Computed values

As measured, bulk SnS (orthorhombic puckered-layer (Pmcn), Pnma) has a smallest direct gap of 1.28 eV (300 K, polarized reflection/transmission). a stannous sulfide(010) slab (P212121) (slab thickness = 8.9 Å) was studied in HISS, where its calculated minimum direct band gap equals 1.850 eV. a Zn5Se2Te3(100) slab (Imm2) (slab thickness = 4.2 Å) was studied in HSE06, where its calculated minimum direct band gap equals 3.309 eV. Within rMS-RPBEl, an isolated sheet of LaBrI2 (Cmcm) (1L) is found to have a calculated minimum direct band gap of 2.839 eV. a ZnSeF(100) slab (C2) (slab thickness = 17.0 Å) was studied in HSE06, where its calculated minimum direct band gap equals 2.302 eV. a NaLiSeO4(100) slab (I-4) (slab thickness = 10.5 Å) was studied in HSEsol, where its calculated minimum direct band gap equals 5.882 eV. When bulk Hf3N4 (cubic Th3P4 type, I-43d) is measured, the band gap is 1.8 eV (nearly direct; spectroscopy combined with theory, soft X-ray spectroscopy). a trihafnium tetranitride(001) slab (C2/m) (slab thickness = 10.8 Å) was studied in HSEsol, where its calculated minimum direct band gap equals 2.954 eV. Ga5AlP4As2 (Cm) was studied in HISS+SOC, where its calculated minimum direct band gap equals 2.467 eV and its hole effective mass (harmonic mean over directions) equals 0.228 m_e. Within HSE06, an AuInTe2(001) slab (I-42m) (slab thickness = 13.8 Å) is found to have a calculated minimum direct band gap of 2.174 eV. Within HSE06, MgCd2O3 (Cmc21) is found to have a calculated minimum direct band gap of 2.259 eV. The (11-20) surface of In2Ga2AsSb3 (P3m1) (6.6 Å film) was studied in HSE06, where its calculated minimum direct band gap equals 1.126 eV. a LaYSc2O6(110) slab (Pmn21) (slab thickness = 9.3 Å) was studied in HSE06, where its calculated minimum direct band gap equals 4.494 eV. In experiments on Ga2Te5 (I4/m), the smallest direct gap is 1.36 eV (film, optical absorption corrected for scattering). digallium pentatelluride (Cmc21) was studied in HSE06+D3, where its calculated minimum direct band gap equals 1.465 eV.